* HfWO₅ (No. 26): DFT-LDA (remark: doubtful) hole mass (harmonic mean over directions) 8.581 m_e
* stumpflite (PtSb), started as P63/mmc: DFT-LDA density of states within about 0.2 eV of the Fermi level 0.465 states/eV per atom, mean Fermi velocity 7.914 10⁵ m/s
* CuCo₂ (No. 12): PET-OMat-S (machine-learned potential) (remark: without LO-TO splitting) highest zone-center phonon 278 cm⁻¹
* CoNiGeSi (No. 25), -2.4% biaxial strain in the (010) plane: DFT (PBEsol) longest distance from Ni to its first shell of neighbours 2.388 Å, strain normal to the (010) plane 2.866 %
* SnSi5C4Ge2 (P3m1): DFT (PBE) density of states within about 0.4 eV of the Fermi level 0.178 states/eV per atom
* ordered Ba₀.₂₅Ca₀.₇₅MnF₄ (No. 8): PBE+U largest spin moment on one atom 4.670 μB
* TiAl₂ (No. 65), +2% uniaxial strain along [010], other dimensions held: EAM (force field) lowest optical phonon at the zone centre (negative if imaginary) 188.1 cm⁻¹
* Ga2AlP3 (Imm2): GLLB-SC calculated smallest direct gap 3.108 eV
* Fe₄N (tetrairon nitride) (No. 215): r2SCAN meta-GGA magnetic moment 2.05 μB per atom; vs experimental value: Fe4N (Pm-3m): saturation moment per atom 1.772 μB (powder, magnetization)
* cubic tin telluride: DFT (PBE) volume 32.9 Å³ per atom; vs experimental value: volume 31.45 Å³/atom (diffraction)
* YGa₂Al₃N₆ (No. 8): PET-MAD-S 1.6 (machine-learned potential) (remark: without LO-TO splitting) highest zone-center phonon 818 cm⁻¹
* Nb₂W₅ (No. 12), +2% uniaxial strain along [100]: DFT (PBEsol) volume 16.2 Å³ per atom